Within GGA-PBEsol, a neutral Ni antisite on the P site (Ni_P) in SrNi6P2 [No. 123] (36-atom cell, μi = μi(pure element)) is found to have a formation enthalpy of 2.26 eV.

A (010)-oriented surface of La3Co2Ni4 [No. 12] (4.0 Å thick film) was studied in HSE, where its calculated E_gap equals 0.00 eV.

Within HSE06+D3(BJ), a neutral Pt-on-Te antisite (site 1 of 2) in Pt5Se8Te2 [P3m1] (45-atom cell, from the pure elements) (remark: doubtful: it includes the strain energy of another functional's geometry) is found to have a formation enthalpy of 1.34 eV.

Within r²SCAN, Bi substituting for W (next to 6 Se) in TaWSSe3 [P3m1] (1 in 6) is found to have a density of states within about 0.4 eV of the Fermi energy of 0.420 states/eV per atom.

Within GGA-PBEsol, a (010)-oriented surface of Cu2GeSSe2 [No. 44] (11.5 Å thick film) is found to have a mean nearest-neighbour (NN) spacing of 2.266 Å, a slab thickness between the outermost nuclei of 9.766 Å and a shortest interatomic distance d_min of 2.163 Å.

A substitutional Cs impurity at the K site (Cs_K) (next to 4 F and 2 H) in K2HF [No. 123] (1 out of 16) was studied in GGA-PBEsol, where its energy of substitution equals 0.24 eV.

A substitutional La impurity at the Ba site (La_Ba) in Ba2Zn6Sn3 [No. 157] (1 out of 6) was studied in r²SCAN, where its energy of substitution equals -0.39 eV.

MgPb3S2Se2 [No. 25] was studied in r²SCAN, where its lattice constant a equals 4.143 Å, its b-axis length equals 5.961 Å and its lattice parameter c equals 8.447 Å.

Within vdW-DF-cx, Ti2Ru [No. 63] (remark: doubtful: it includes the strain energy of another functional's geometry) is found to have an E_f of -0.52 eV per atom.

SrYSb [No. 139] was studied in r²SCAN, where its lattice constant a equals 4.834 Å and its lattice parameter c equals 17.25 Å.

Within r²SCAN, Nb4Ru [No. 12] is found to have an E_f of -0.15 eV per atom.

A (010)-oriented surface of ZrMoGe [No. 62] (7.1 Å thick film) was studied in WC (remark: doubtful: it includes the strain energy of another functional's geometry), where its surface energy σ equals 2.42 J/m2.

Within r2SCAN0, Li substituting for S in GaS [R-3m] (1 in 14) is found to have a calculated largest Eg near the Fermi energy of 1.583 eV and a calculated E_LUMO − E_HOMO of 0.000 eV. As measured, GaS (3-layer polytype, R-3m) has a band gap of 2.55 eV (film, room-temperature photoluminescence).

TiCu2Al [No. 225] was studied in r²SCAN, where its average volume per atom equals 13.4 Å³/atom. When it is measured, the volume is 13.66 Å³/atom (diffraction).

Within HSE, a (11-20)-oriented surface of SrMgCu2Ga2 [No. 164] (6.4 Å thick film) is found to have a density of states within about 0.2 eV of the Fermi energy of 0.469 states/eV per atom.

Cr4Ni [Fmmm] was studied in DFT-LDA, where its density of states within about 0.2 eV of the Fermi energy equals 0.899 states/eV per atom.